Computed values

Compound & Symmetry & System & experimental value & Theory & Result \\
\hline
PtYCa & Pnma & - & - & GGA-PBE & magnetic moment 0.00 μB per atom \\
Bi$_{2}$BrCl & C2/m & - & - & r2SCAN+rVV10 & V/N 32.6 Å3/atom \\
Sr3EuO4 & Cmmm & - & - & r²SCAN & B$_{0}$ 95 GPa \\
ZnMgS$_{2}$ & R$\bar{3}$m & - & - & r2SCAN+rVV10 & formation enthalpy -1.18 eV per atom \\
NaNiAs & P63/mmc & - & - & r²SCAN & formation enthalpy -0.28 eV per atom \\
AgCsH$_{2}$ & I4/mcm & - & - & DD-RSH-CAM with spin-orbit coupling & calculated DD-RSH-CAM E$_{g}$(min. direct) − E$_{g}$(fundamental) 0.91 eV \\
LiCsBr$_{2}$ & P4/nmm & - & - & r²SCAN & V/N 33.4 Å3/atom \\
Ag2CrO4 & Fddd & - & Ag2CrO4 (Pnma): volume 13.99 Å³/atom (diffraction) & GGA-PBE & V/N 15.0 Å3/atom \\
V2MnSb3 & P63/mmc & - & - & r²SCAN & crystallographic density D$_{x}$ 6.85 g/cm³; E$_{hull}$ (compound itself excluded from the hull) 48 meV/atom; cohesive energy of the solid 3.58 eV per atom; DOS at the Fermi level 0.49 per eV per atom \\
Cs$_{3}$PdC$_{3}$N$_{3}$ & P$\bar{6}$2m & - & - & r²SCAN & crystallographic density D$_{x}$ 3.48 g/cm³; E$_{hull}$ (compound itself excluded from the hull) 35 meV/atom; cohesive energy of the solid 4.73 eV per atom \\
BeTa$_{2}$B & Amm2 & - & - & GGA-PBE & V/N 12.1 Å3/atom \\
In$_{4}$ZnCoSr & P4/mmm & - & - & r²SCAN & max. atomic moment 1.15 μ_B; μ$_{0M}$ 0.00 T; spin polarization ratio at the Fermi energy (absolute value) 0.0 %; energy advantage of parallel spin alignment over the best alternative arrangement -19 meV per magnetic atom \\
Mo$_{3}$Na$_{2}$S$_{13}$ & Cm & - & - & r²SCAN & crystallographic density D$_{x}$ 2.72 g/cm³; E$_{hull}$ (compound itself excluded from the hull) 97 meV/atom; cohesive energy of the solid 3.82 eV per atom \\
Ga$_{2}$Li$_{5}$ & C2/m & - & - & r²SCAN & calculated VBM–CBM gap 0.00 eV \\
MnPa2O6 & Immm & element: Mn & - & PET-OMat, harmonic (on a structure that the potential relaxed and DFT didn't) & MLIP-predicted lowest ω$_{opt}$(Γ) (< 0 if imaginary) 86 1/cm; highest Γ-point phonon frequency without LO-TO splitting (machine-learning potential) 633 1/cm; lowest phonon frequency at cell-doubling wavevectors from a machine-learning potential (negative if imaginary) -86 1/cm; frequency of the most unstable phonon mode with a machine-learned interatomic potential (negative, or 0 if all modes are stable) -99 1/cm; upper limit of the phonon spectrum predicted by an ML potential 669 1/cm \\
MnBaNa$_{3}$O$_{5}$ & P1 & - & - & r²SCAN & max. atomic moment 1.63 μ_B; μ$_{0M}$ 0.00 T; energy advantage of parallel spin alignment over the best alternative arrangement -2.2 meV per magnetic atom \\